GaTaO<sub>4</sub> [Cmmm] was studied in DFT-PBEsol, where its net magnetization equals 0.00 Bohr magnetons per atom.
V<sub>2</sub>OsBe<sub>3</sub> [P6<sub>3</sub>/mmc] was studied in DFT-r2SCAN, where its net magnetization equals 0.00 Bohr magnetons per atom.
Within DFT-r2SCAN, YScSi<sub>3</sub> [Pmmn] is found to have an enthalpy of formation of -0.65 eV/atom.
Within DFT-r2SCAN, LaPt<sub>2</sub>Sn<sub>2</sub> [P2<sub>1</sub>/m] is found to have an average volume per atom of 22.8 Å3/atom.
Within DFT-HSE06, defect chalcopyrite CdAl<sub>2</sub>Te<sub>4</sub> is found to have a computed smallest direct band-gap energy E<sub>g</sub>,dir of 2.52 eV.
As2Te3 [P21/c] was studied in r2SCAN+rVV10 (remark: the crystal is unstable), where its negative of the reaction energy for O<sub>2</sub> uptake equals 4.38 eV per molecule.
Fe<sub>4</sub>Co<sub>3</sub>Ni [R-3m] (transition: Curie) was studied in PBE linear response, where its Weiss temperature from linear-response exchange parameters equals 1675 K and its spin-wave bandwidth (linear response) equals 1183 meV.
Mg<sub>2</sub>ZnAs<sub>2</sub> [P3m1] was studied in DFT-r2SCAN, where its mass per unit volume equals 4.38 g/cm^3, its energy relative to the most stable decomposition products equals 9 meV/atom and its atomization energy per atom equals 2.73 eV/atom.
Within DFT-PBE, Ti<sub>3</sub>Sb [Fm-3m] is found to have a largest site-resolved magnetic moment of 0.27 μ_B, a saturation magnetic polarisation J<sub>s</sub> of 0.09 T, an abs(P(E<sub>F</sub>)) of 42 % and an energy of the lowest non-ferromagnetic order relative to the ferromagnetic state of 3.3 meV per magnetic atom.
Within r2SCAN+rVV10, CsMn<sub>2</sub>SbO [I4mm] is found to have a current spin polarization along the optimal direction of 0.0 %, a maximum altermagnetic spin splitting of 0.00 eV, a mean altermagnetic band splitting of 0.000 eV and an energy of the lowest non-altermagnetic order relative to the lowest altermagnetic order of -10.7 meV per magnetic atom.
When MnSi (P213) is measured, the ordered moment is 0.4 μB (cubic B20, for Mn, 0 K) and the saturation magnetisation is 0.188 T (field-induced saturation, low temperature). FeSi-type MnSi was studied in DFT-PBE, where its largest site-resolved magnetic moment equals 0.99 μ_B, its saturation magnetic polarisation J<sub>s</sub> equals 0.50 T, its abs(P(E<sub>F</sub>)) equals 65 % and its energy of the lowest non-ferromagnetic order relative to the ferromagnetic state equals 27 meV per magnetic atom.
ordered In<sub>0.5</sub>Al<sub>1.5</sub>Te<sub>3</sub> [Cm] was studied in DFT-r2SCAN, where its net magnetization equals 0.00 Bohr magnetons per atom.
Experiment gives CuInTe2 (I-42d) a volume of 29.33 Å³/atom (diffraction). Within DFT-r2SCAN, chalcopyrite CuInTe<sub>2</sub> is found to have an average volume per atom of 30.3 Å3/atom.
SrZrBi [I4/mmm] (spin polarisation off) was studied in DFT-r2SCAN, where its enthalpy of formation equals -0.63 eV/atom.
Within DFT-r2SCAN, HfWOs [Cmcm] is found to have an enthalpy of formation of -0.36 eV/atom.
Within DFT-r2SCAN, Na<sub>3</sub>MnSnP<sub>3</sub> [P-4m2] is found to have an average volume per atom of 21.3 Å3/atom.